Simulation summary

ordered GeSe<sub>0.5</sub>S<sub>0.5</sub> (space group Pm, monoclinic) | rVV10 | volume per atom: 23.4 Å³/atom
Al<sub>7</sub>Ni (space group C2/m, monoclinic) | DFT-PBEsol | lattice constant a: 5.545 angstrom | lattice constant b: 5.545 angstrom | unit-cell parameter c: 8.265 angstrom
chalcopyrite InLiTe<sub>2</sub> (space group I-42d, tetragonal), neutral hydrogen interstitial (H<sub>i</sub>), 32-atom cell, from the pure elements | AM05 (remark: doubtful: it includes the strain energy of another functional's geometry) | energy of formation: 1.75 eV
rocksalt SrTe (space group Fm-3m, cubic) | DFT-PBE | calculated energy band gap: 1.66 eV [observed: smallest direct gap = 3.6 eV (optical spectroscopy)]
TaB2, (11-20) film, about 9 Å thick, with Mo for the outermost Ta | DFT-r2SCAN | work function: 5.26 eV
NiPd (space group P-6m2, hexagonal) | PET-OMat-S (machine-learned potential) | volume per atom: 13.3 Å³/atom
NiTiSi<sub>2</sub>, thin film exposing the (100) face, about 8 Å thick (on the ordered crystal's own axes), with Zr for the outermost Ti | DFT-PBE | calculated energy band gap: 0.00 eV
HfS<sub>3</sub> (space group P2<sub>1</sub>/m, monoclinic), vanadium-on-hafnium substitution, under +1.5% of biaxial strain in the (001) plane, 1 in 8 | DFT (LDA) | net spin magnetic moment per cell: 1 μ_B | largest single-site spin moment (m<sub>max</sub>): 1.060 μ_B
PtRh (space group R-3m, rhombohedral), neutral platinum on the rhodium site (Pt<sub>Rh</sub>), 32-atom cell | rSCAN | average DOS within approximately ±0.4 eV of the Fermi level: 1.496 states/eV per atom
K2HCl (space group R-3m), (11-20) surface, 6.4 Å film | DFT-PBE | slab thickness between the outermost nuclei: 4.574 angstrom | separation of the closest pair of atoms: 2.783 angstrom
Al<sub>2</sub>CuIr(110) (space group P4/mmm, tetragonal), 12.6 Å film | DFT (LDA) | work function: 4.99 eV
ordered Zr<sub>0.5</sub>Ti<sub>0.5</sub>O<sub>2</sub>(001) (space group I4<sub>1</sub>/a, tetragonal), 5.2 Å film | rigid-ion Morse (force field) | surface energy per unit area: 1.22 J m⁻²
ordered Sn<sub>0.5</sub>Ge<sub>0.5</sub>(110) (space group F-43m, cubic), 8.6 Å film, hydrogen-capped | DFT-PBE | ionization potential (IP): 4.60 eV
SnHfGeSi<sub>3</sub>N<sub>8</sub> (space group Pm, monoclinic) | DFT-PBEsol | volume per atom: 12.5 Å³/atom
theta-Al<sub>2</sub>O<sub>3</sub>, nitrogen-on-oxygen substitution (N<sub>O</sub>) (site 2 of 3), 8.33% N | DFT-PBEsol | lattice constant a: 11.98 angstrom | lattice constant b: 2.939 angstrom | unit-cell parameter c: 5.594 angstrom | average nearest-neighbor distance at the 3-coordinate dopant site: 1.848 angstrom | ΔV<sub>atom</sub>/V<sub>atom</sub>: 1.363 %
AlGaInYN<sub>4</sub> (space group Cm, monoclinic) | DFT-PBEsol | bulk elastic modulus: 143 GPa
Ga5AlAs6 (space group Cm), (010) surface, 18.3 Å film | HSE06@PBE | electron affinity: 3.89 eV
ordered In<sub>0.75</sub>Ga<sub>0.25</sub>S (space group Pm, monoclinic) | PBE+D3(BJ) | hole effective mass m<sub>h</sub>* harmonically averaged over directions: 0.278 mₑ | Voigt–Reuss–Hill shear modulus: 17.92 GPa | aggregate Young's modulus Y (VRH): 44.96 GPa | maximum zone-centre vibrational frequency of the computational cell: 325.3 cm⁻¹
AlGaInP<sub>3</sub>(110) (space group C222<sub>1</sub>, orthorhombic), 15.9 Å film | DFT-r2SCAN | ionization potential (IP): 5.20 eV
ordered Ta<sub>0.5</sub>Nb<sub>1.5</sub>VN<sub>3</sub>(10-10) (space group P-62m, hexagonal), 8.7 Å film | DFT-PBE | surface energy per unit area: 2.71 J m⁻²
zincblende GaP(110) (space group F-43m, cubic), 5.8 Å film | PW91 | electron affinity: 4.92 eV [observed: electron affinity = 3.74 eV ((110) face, photoemission ionisation energy less the band gap)]
ordered Sb<sub>2</sub>Se<sub>1.5</sub>S<sub>1.5</sub>, atomically thin sheet | DFT (LDA) (remark: doubtful: a label or description may not fit the structure that was computed) | calculated energy band gap: 0.78 eV
MgLiN (space group Pnma, orthorhombic), neutral lithium on the magnesium site (Li<sub>Mg</sub>), 24-atom cell | DFT-PBEsol | mean outward displacement of first-shell atoms from the defect site: 0.037 angstrom | largest host-atom relaxation distance: 0.158 angstrom
In<sub>2</sub>SrP<sub>2</sub>(11-20) (space group P6<sub>3</sub>/mmc, hexagonal), 8.2 Å film | DFT-PBEsol | ⟨d<sub>NN</sub>⟩: 2.596 angstrom | slab thickness between the outermost nuclei: 6.259 angstrom | separation of the closest pair of atoms: 2.456 angstrom
HfTi<sub>2</sub>CN<sub>2</sub> (space group Imm2, orthorhombic) | DFT-r2SCAN | lattice constant a: 3.101 angstrom | lattice constant b: 4.358 angstrom | unit-cell parameter c: 9.327 angstrom
Sn4Ge4SSe5Te2 (space group Pm) | rev-vdW-DF2 | volume per atom: 26.3 Å³/atom
anhydrite (CaSO<sub>4</sub>) (space group Cmcm, orthorhombic), (001) facet, 3.5 Å film | DFT-HSE06 | electron affinity: 1.60 eV
MgCuAl4O8 (space group F-43m), neutral O vacancy (next to 3 Al and 1 Cu), 28-atom cell, from the pure elements | DFT-PBEsol | energy of formation: 3.85 eV
Ga3Al2AsSb4 (space group Imm2) | PET-OMat-S (machine-learned potential) | Voigt–Reuss–Hill shear modulus: 29.52 GPa | aggregate Young's modulus Y (VRH): 73.48 GPa | Poisson's ratio from the Hill-averaged bulk and shear moduli: 0.245 | Vickers hardness H<sub>V</sub> from an empirical formula: 4.457 GPa
ordered AlP<sub>0.5</sub>As<sub>0.5</sub> (space group R3m, rhombohedral), tin-on-aluminum substitution (Sn<sub>Al</sub>) (next to 1 As and 3 P), 1 in 14 | PET-OMat-S+D3(BJ) (machine-learned potential) | substitution energy E<sub>sub</sub>: 1.28 eV
zincblende Si<sub>0.5</sub>Ge<sub>0.5</sub>(110) (space group F-43m, cubic), 5.9 Å film, hydrogen-capped | revTPSS | electron affinity: 3.27 eV
ordered In<sub>0.6</sub>Al<sub>0.4</sub>P<sub>0.4</sub>As<sub>0.6</sub> (space group Cm, monoclinic) | DFT-PBEsol | isotropic aggregate V<sub>P</sub>: 4.928 km/s | S-wave velocity of the polycrystalline material: 2.707 km/s | θ<sub>D</sub>^el: 308.0 K